Calculations on TiMoS<sub>2</sub>Te<sub>2</sub> (space group P3m1, no. 156) with PBE+D3(BJ) yield a volume of 21.1 Å³/atom.
With MACE-MPA-0+D3(BJ) (machine-learned potential), we obtain for CdZnO<sub>2</sub> (space group Pmc2<sub>1</sub>, no. 26) a volume of 14.2 Å³/atom.
With LDA, we obtain for ZnCd3TeSe3 (space group R3m) a volume of 27.0 Å³/atom.
Calculations on Ga<sub>3</sub>TeSe<sub>2</sub> (space group Cm, no. 8) with PET-MAD-S 1.6+D3(BJ) (machine-learned potential) yield a volume of 26.4 Å³/atom.
With r2SCAN, we obtain for Li2ScInO4 (space group I-4m2) a volume of 10.5 Å³/atom.
With r²SCAN+D3(BJ)-ATM, we obtain for MgZnAl<sub>4</sub>O<sub>8</sub> (space group F-43m, no. 216) a volume of 9.4 Å³/atom.
With PET-OMAD-S (machine-learned potential), we obtain for Li<sub>4</sub>ClF<sub>3</sub> (space group Pm-3m, no. 221) a volume of 10.6 Å³/atom.
Calculations on SiGe (space group Imm2, no. 44) with MACE-MPA-0 (machine-learned potential) yield a volume of 21.7 Å³/atom.
Calculations on Lu<sub>2</sub>ScAlO<sub>6</sub> (space group R3, no. 146) with BLYP yield a volume of 12.4 Å³/atom.
Calculations on Be<sub>2</sub>Si<sub>2</sub>As<sub>3</sub>P (space group Pm, no. 6) with PBEsol yield a volume of 18.2 Å³/atom.
With PBEsol, we obtain for KO4Cl (space group Pnma) a volume of 15.1 Å³/atom. In experiments on it, the volume is 14.80 Å³/atom (120 K, diffraction).
With SevenNet-l3i5 (machine-learned potential), we obtain for Se<sub>2</sub>SiO<sub>6</sub> (space group P2<sub>1</sub>/c, no. 14) a volume of 13.8 Å³/atom.
With PET-OMat-S (machine-learned potential), we obtain for Hf<sub>2</sub>CN (space group P4/mmm, no. 123) a volume of 12.1 Å³/atom.
Calculations on Ca<sub>3</sub>P<sub>2</sub>O<sub>8</sub> (space group R-3m, no. 166) with PBE yield a volume of 11.8 Å³/atom. Experiment gives it a volume of 11.42 Å³/atom (diffraction).
With rVV10, we obtain for PbBr2 (space group P63mc) a volume of 35.5 Å³/atom. Experiment gives PbBr2 (Pnma) a volume of 30.34 Å³/atom (diffraction).
With SevenNet-l3i5 (machine-learned potential), we obtain for MgSi (space group P-1) a volume of 18.9 Å³/atom.
Calculations on Ta<sub>3</sub>NbN<sub>4</sub>O<sub>4</sub> (space group P1, no. 1) with r2SCAN yield a volume of 13.5 Å³/atom.
Calculations on MnNiCo<sub>2</sub>Pd<sub>12</sub> (space group I4/mmm, no. 139) with SevenNet-l3i5 (machine-learned potential) yield a volume of 14.7 Å³/atom.
Calculations on simple cubic Ge (space group Pm-3m) with MACE-MPA-0 (machine-learned potential) yield a volume of 19.9 Å³/atom. Measurements on Ge (Fd-3m) find a volume of 22.64 Å³/atom (298 K, diffraction).
Calculations on NaHS (space group P21/m) with r2SCAN yield a volume of 16.8 Å³/atom.
Calculations on BaCdSbF (space group P4/nmm, no. 129) with r2SCAN yield a volume of 26.1 Å³/atom. Experimentally, it has a volume of 25.53 Å³/atom (200 K, diffraction).
With PBE, we obtain for Ge<sub>3</sub>Si (space group Cm, no. 8) a volume of 22.9 Å³/atom.
With PBEsol, we obtain for rock-salt calcium monoselenide (space group Fm-3m, no. 225) a volume of 25.4 Å³/atom.
With PBEsol, we obtain for In<sub>3</sub>GaP<sub>4</sub> (space group P-43m, no. 215) a volume of 24.0 Å³/atom.